formula; symmetry; system; measured; method; remark; result
tetragonal KGdIr₂Se₆; #123; (001) biaxial strain, ε = -1.2%; -; PBE; -; "density of states within about 0.2 eV of the Fermi energy 0.822 states/eV per atom; spin polarization near the Fermi level -3.27 %; mean biaxial stress (tension positive) -1.175 GPa"
rock-salt mercury(II) selenide; #225; -; HgSe (F-43m): bulk modulus = 50 GPa; LDA; -; compression modulus 81 GPa
orthorhombic AlGaAs₂; #26; -; -; PBEsol; -; "density 4.451 g/cm3; average nearest-neighbor distance 2.457 Å"
Si3GeO8; Cmmm; -; -; WC; doubtful: it includes the strain energy of another functional's geometry; formation energy from the elements -2.5 eV/atom
orthorhombic Pt₂AuAg; #25; -; -; EAM (force field); -; volume per atom 16 Å³ per atom
HfTiO4; Pmn21; -; -; PBE; -; calculated direct band gap 3.575 eV
cubic nickel monoselenide; #225; pressure: 3 GPa; NiSe (phase not stated) at ambient pressure: density = 7.2 g/cm³ (300 K); PBEsol; -; "lattice constant a 4.868 Å; density 7.925 g/cm3; average nearest-neighbor distance 2.434 Å; mean distance between the nickel site and the 6 closest atoms 2.434 Å"
MgZnO2; R-3m; -; -; PBEsol; -; static εr 16
CaBiS2F; P4/nmm; -; -; HSE06@PBE; -; calculated electronic band gap 1.2 eV
AuBr; P42/ncm; -2.25% uniaxial strain along [100]; -; r²SCAN+rVV10; -; conduction-band effective mass 0.69 m₀
tetragonal VNbO₄; #119; ferromagnetic (001) sheets with alternating magnetization; -; PBEsol; -; volume per atom 12 Å³ per atom
LiH; Fm-3m; +1.5% uniaxial strain along [110]; -; r2SCAN; -; "total energy per atom referenced to zero strain 0.532 meV atom⁻¹; applied uniaxial stress (σ > 0 for tension) 1.393 GPa"